First-principles data

Crystal, Symmetry, System, Method, Result, measured
SrGa2Ge2As2, "R-3m, #166", -, r2SCAN+rVV10, atomic volume 23.6 Å³/atom, -
V3Zn2N, P4132, -, r2SCAN meta-GGA, atomic volume 11.6 Å³/atom, -
SrPb2, P-3m1, -, r2SCAN meta-GGA, ΔEf -0.52 eV/atom, -
Rb2Ba2SbP, "Cmm2, #35", -, r2SCAN+rVV10, calculated smallest valence-to-conduction band separation at the same k-point 0.97 eV, -
Ti3Be2C4, "R-3m, #166", -, r2SCAN meta-GGA, bulk modulus K 247 GPa, -
RbAlTe2, "I4/mcm, #140", -, DD-RSH-CAM with spin-orbit coupling, calculated Eg 2.78 eV, -
Li2O, Pnma, -, r2SCAN meta-GGA, atomic volume 7.6 Å³/atom, Li2O (Fm-3m): volume = 8.22 Å³/atom (diffraction)
LaMo3O6, "P-1, #2", -, HSE06 hybrid DFT, ΔEf -2.24 eV/atom, -
NiPt3Ge4Te4, "R3, #146", -, r2SCAN+rVV10, ΔEf -0.39 eV/atom, -
ZnHf2S4, P-3m1, -, r2SCAN meta-GGA, magnetic moment per atom 0.00 μB/atom, -
CsKMgBr2Cl2, "Pmc2_1, #26", -, r2SCAN meta-GGA, bulk modulus K 21 GPa, -
K2BiVO6, "Pnma, #62", -, HSE06 hybrid DFT, calculated smallest valence-to-conduction band separation at the same k-point 2.83 eV, -
CrTi2V2O8, "P1, #1", -, "r2SCAN+U, with PBEsol+U's ε∞", static dielectric constant ε0 52.0, -
OsGaAl2, P42/mnm, -, r2SCAN meta-GGA, magnetic moment per atom 0.00 μB/atom, -
Mg2Nb2O7, "C2/c, #15", temperature: 300, r2SCAN meta-GGA, "κL along the highest-κ direction at 300 K (r2SCAN, BTE) 7.32 W/m·K; isotropic average of the lattice thermal conductivity tensor at 300 K without isotopic disorder (phonon Boltzmann equation, r2SCAN meta-GGA) 6.63 W/m·K; four-phonon contribution to the total scattering rate of heat-carrying phonons at 300 K (BTE, r2SCAN) 4.4 %; Λ50 at 300 K (phonon BTE, r2SCAN) 28.2 nm; r2SCAN-BTE κl ∥ a at 300 K 7.12 W/m·K; BTE-calculated b-direction phonon thermal conductivity κph at 300 K in r2SCAN 6.13 W/m·K", -
Tl2Pt3S4, "Fddd, #70", -, r2SCAN meta-GGA, atomic volume 23.2 Å³/atom, -
Hf4NbPtBi2, "I4/mcm, #140", -, r2SCAN meta-GGA, mass density 14.01 g/cm3; energy relative to the most stable decomposition products 42 meV/atom; E_coh per atom 5.71 eV/atom; DOS at EF 0.70 per eV per atom, -
CoNi2Ga2Ge, "Amm2, #38", -, DFT (PBEsol), bulk modulus K 159 GPa, -
WMo2Se2S4, "Cmcm, #63", -, HSE06+D3, ΔEf -0.88 eV/atom, -
KSrSi2O6, "Fm-3m, #225", -, "r2SCAN, from the Fermi surface", mean plasma frequency 2.61 eV, -
Sr5Ta4O15, "P-3m1, #164", -, HSE06 hybrid DFT, calculated Eg 4.45 eV, band gap = 4.75 eV (powder)
SiO2, C2/m, temperature: 300, "Boltzmann equation in PET-MAD, on a structure that the potential relaxed and DFT didn't", "average lattice thermal conductivity at 300 K from the Boltzmann transport equation with a machine-learned potential 4.42 W/m·K; lattice thermal conductivity (LTC) along the highest-LTC direction, MLFF-based BTE, 300 K 5.94 W/m·K; lowest directional lattice thermal conductivity at 300 K from the Boltzmann transport equation with a machine-learning interatomic potential 3.16 W/m·K; lattice thermal conductivity anisotropy ratio κ_max/κ_min at 300 K (BTE, machine-learned potential) 1.88; isotropic average of κl at 300 K in the absence of isotopic disorder (MLFF-based Boltzmann transport calculation) 4.43 W/m·K; MLIP-predicted mean relative line width of the phonon modes at 300 K from the Peierls-Boltzmann equation 1.60 %", "SiO2 (amorphous, fused quartz): thermal conductivity = 1.34 W/(m K)"
cubic Lu2O3, -, -, r2SCAN meta-GGA, "κL along the highest-κ direction at 300 K (r2SCAN, BTE) 13.77 W/m·K", -
LiBe2BO4, "I-42m, #121", temperature: 300, "Boltzmann equation in PET-MAD, on a structure that the potential relaxed and DFT didn't", "average lattice thermal conductivity at 300 K from the Boltzmann transport equation with a machine-learned potential 90.92 W/m·K; lattice thermal conductivity (LTC) along the highest-LTC direction, MLFF-based BTE, 300 K 92.05 W/m·K; lowest directional lattice thermal conductivity at 300 K from the Boltzmann transport equation with a machine-learning interatomic potential 90.36 W/m·K; lattice thermal conductivity anisotropy ratio κ_max/κ_min at 300 K (BTE, machine-learned potential) 1.02; isotropic average of κl at 300 K in the absence of isotopic disorder (MLFF-based Boltzmann transport calculation) 95.90 W/m·K; MLIP-predicted mean relative line width of the phonon modes at 300 K from the Peierls-Boltzmann equation 0.29 %", -